[MS1] ordered In0.875Al0.125P [R3m]: computed minimum direct energy gap = 1.249 eV
[DD-PBE0+SOC] Pb2Zn3Se3Te2 [R3m], on the lattice of Cd2Zn3Se3Te2: computed minimum direct energy gap = 1.309 eV
[HSE] LiHg2TlSe2S2 [C2]: computed minimum direct energy gap = 1.043 eV
[HSE] Ga4PAsSb2 [I-4]: computed minimum direct energy gap = 1.296 eV
[BLYP] PbTiO3 [C2/m], on the lattice of PbHfO3: computed minimum direct energy gap = 2.321 eV
[GGA-PBEsol] ScNaF4 [P4/mmm]: computed minimum direct energy gap = 5.443 eV
[DD-r²SCANH] Ag2CdZrS4 [I-42m], -0.5% biaxial strain in the (100) plane: computed minimum direct energy gap = 2.912 eV
[r²SCANh] ordered Sr0.5Ca0.5O [R-3m]: computed minimum direct energy gap = 4.956 eV
[HSE] half-Heusler ZrPtSn, +3% uniaxial strain along [001], other dimensions held: computed minimum direct energy gap = 2.058 eV, strain-induced change in total energy = 13.04 meV/atom, uniaxial stress (tension positive) = 6.439 GPa
[GGA-PBEsol] Sr2AsBr [R-3m], +3.6% biaxial strain in the (0001) plane: computed minimum direct energy gap = 1.338 eV
[rVV10] N [C2221], at 1 GPa: computed minimum direct energy gap = 7.059 eV; vs experiment: N2 (Pa-3): optical gap = 8.5 eV (film, 6 K, VUV absorption)
[HSE] TaGaOCl4 [C2]: computed minimum direct energy gap = 3.154 eV
[r²SCAN] NaBC [P63/mmc], -3% biaxial strain in the (0001) plane: computed minimum direct energy gap = 0.860 eV
[TASK] OsSi4P4 [P1], +1.5% uniaxial strain along [010]: computed minimum direct energy gap = 2.396 eV
[GGA-PBEsol] CdSrBiAsO6 [R3]: computed minimum direct energy gap = 2.467 eV
[HSE] CuSc3N2S2 [P-4m2], on the lattice of CuIn3N2S2: computed minimum direct energy gap = 1.879 eV
[DD-RSH-CAM] C2HgN2S2 [C2/m], at 0.5 GPa: computed minimum direct energy gap = 4.771 eV
[DD-RSH-CAM] InGaAl2N4 [C2/m]: computed minimum direct energy gap = 3.885 eV
[evGW0@r²SCAN] NaAlBiH [P63mc]: computed minimum direct energy gap = 1.917 eV
[r²SCAN] Al2PBi [I-42d], +3% uniaxial strain along [001]: computed minimum direct energy gap = 1.424 eV
[HSE] Y4Cu4O4SSe3 [P4mm]: computed minimum direct energy gap = 2.667 eV
[r²SCAN] BaBi2S4 [Cmcm], on the lattice of SrBi2S4: computed minimum direct energy gap = 1.206 eV
[DD-RSH-CAM] Ti2Rh2AsP [P-4m2]: computed minimum direct energy gap = 1.509 eV
[OFR2] Sc4GaN5 [Immm]: computed minimum direct energy gap = 0.959 eV